WC gives the (001) surface of karrooite (magnesium dititanate) (slab thickness = 5.0 Å) (remark: doubtful: it includes the strain energy of another functional's geometry) an E_surf of 1.4 J/m2.
HSE06 predicts that a sheet of PtS2 [P-3m1] (4 layers) has a calculated smallest direct gap of 1.606 eV.
When bulk Te (P3121) is measured, the band gap is 0.32 eV (298 K). r²SCAN gives the (001) surface of Te (tellurium) [Pm3̄m, No. 221] (slab thickness = 9.6 Å) a calculated electronic band gap of 0.0 eV.
optB86b-vdW gives a sheet of rucklidgeite (PbBi2Te4) [R-3m] (1 layer) a conduction-band effective mass of 0.10 m_0.
MS2 predicts that Sc₂AlInSi₄O₁₄ [C2, No. 5] (remark: doubtful: it includes the strain energy of another functional's geometry) has a formation energy per atom of -2.8 eV per atom.
Experiment gives PbS (Fm-3m) a volume of 25.91 Å³/atom (150 K, diffraction). rVV10 gives rock-salt lead sulfide a volume of 27 Å³/atom.
r²SCAN gives the (010) surface of TaNbSb2 [Imm2] (7.5 Å film) a WF of 4.6 eV.
WC gives a (010) surface slab of YScInN₃ (~7 Å thick, indexed on the ordered crystal's axes, outermost Y replaced by Ga) a calculated smallest direct gap of 0.497 eV.
PET-OMat-S (machine-learned potential) predicts that a neutral V_{Cu} center in Ni₂Cu [P3̄m1, No. 164] (27-atom supercell, Ni-rich conditions) has a formation enthalpy of 1.4 eV.
PBE predicts that the (0001) surface of Na3As-type rubidium arsenide (slab thickness = 10.9 Å) has a mean nearest-neighbour distance of 3.627 Å, a film thickness (nucleus to nucleus) of 9.253 Å and a minimum atomic pair distance r_min of 3.565 Å.
r²SCAN predicts that In₃Sn [I4/mmm, No. 139] (remark: doubtful: the cell and its end members may not have kept one structure) has an alloy formation energy referenced to the I4/mmm phases of indium and tin of 4.064 meV/atom.
SevenNet-l3i5 (machine-learned potential) gives Zn5S4Te [I-4m2] a bulk modulus B of 64 GPa.
PBE gives the (010) surface of ordered Mg₀.₅Zn₀.₅O [Cmmm, No. 65] (slab thickness = 11.6 Å) (remark: doubtful: it includes the strain energy of another functional's geometry) an E_surf of 3.1 J/m2.
PBE0@PBE predicts that a sheet of CdCl2 [R-3m] (3 layers) has an electron affinity of 3.6 eV.
PBE gives the (010) surface of FeB-type titanium monosilicide (slab thickness = 3.6 Å) (remark: doubtful: it includes the strain energy of another functional's geometry) an E_surf of 1.9 J/m2.
PBE0 gives an Al_{Zn} center (site 1 of 3) in Cd₃Zn₃S₅Te [P3m1, No. 156] (sublattice concentration 1/9) (remark: doubtful) a total spin magnetic moment of the cell of 0.000 Bohr magnetons and a max. atomic spin moment ms of 0.000 Bohr magnetons.
PET-MAD-S 1.6 (machine-learned potential) gives TaWSi₄ [F222, No. 22] a maximum phonon frequency at Γ (simulation cell) of 431.8 1/cm.
PBEsol0 gives SbAsP2 [P1] (remark: doubtful: it includes the strain energy of another functional's geometry) an energy of mixing ΔE_mix (reference states: AsP and SbP, both in space group Cmc21) of 22.27 meV/atom.
WC gives the (010) surface of FeB-type lanthanum monosilicide (slab thickness = 10.0 Å) (remark: doubtful: it includes the strain energy of another functional's geometry) an E_surf of 1.1 J/m2.
PBE+D3 predicts that PbSnI6 [R3] has a lowest zone-center optical phonon frequency (negative if imaginary) of 28.55 1/cm.
MS2 gives a neutral Si_{Ge} center in ordered Ge₀.₁₂₅Si₀.₈₇₅ [R3, No. 146] (32-atom supercell, Si-rich conditions) (remark: doubtful: it includes the strain energy of another functional's geometry) a formation enthalpy of 1.4 eV.
When Ag (Fm-3m) is measured, the mean surface energy is 1.14 J/m². WC predicts that the (0001) surface of hcp silver [P6₃/mmc, No. 194] (slab thickness = 4.7 Å) has an E_surf of 1.0 J/m2.
PET-OMAD-S+D3(BJ) (machine-learned potential) gives a two-dimensional crystal of WMoS₂Se₂ [Cm, No. 8] (thickness 1 layer) a cleavage energy Ecl of 0.9 J/m2.
PBE predicts that an As_{S} center (next to 2 Ta and 1 W) in TaW₂MoS₈ [Pmm2, No. 25] (sublattice concentration 1/16) has an electronic density of states near the Fermi level (within about 0.4 eV) of 0.267 states/eV per atom.
PBE predicts that S substituting for I (next to 2 Cd) in CdMgBr2I2 [Pmm2] (1 in 8) (remark: doubtful: it includes the strain energy of another functional's geometry) has an energy of substitution of 1.8 eV.
r²SCAN gives a neutral Alᵢ center in GaAlSbAs [R3m, No. 160] (supercell size: 28 atoms) a greatest distance moved by any host atom of 2.440 Å.
LDA predicts that Cd₄S₃O [Pm3̄m, No. 221] has a formation energy per atom of -0.8 eV per atom.
PET-OMAD-S (machine-learned potential) gives the (112̄0) surface of ordered Hf₀.₅Ti₀.₅N [P6̄m2, No. 187] (slab thickness = 6.1 Å) an E_surf of 2.6 J/m2.
PBE predicts that Hf2GeSiO8 [I-4m2] has a calculated maximum gap around the Fermi energy of 4.927 eV and a calculated E_LUMO − E_HOMO of 4.927 eV.
PET-MAD-S 1.6 (machine-learned potential) gives Cu substituting for Li (site 2 of 6) in Li3Mg2 [P3m1] (1 in 24) an energy of substitution of 0.6 eV.
vdW-DF-C09 predicts that TaNbN2 [Imm2] (remark: doubtful: it includes the strain energy of another functional's geometry) has a formation energy per atom of -1.6 eV per atom.
PET-MAD-S 1.6 (machine-learned potential) predicts that Si3Ge5 [P-43m] has a volume of 22 Å³/atom.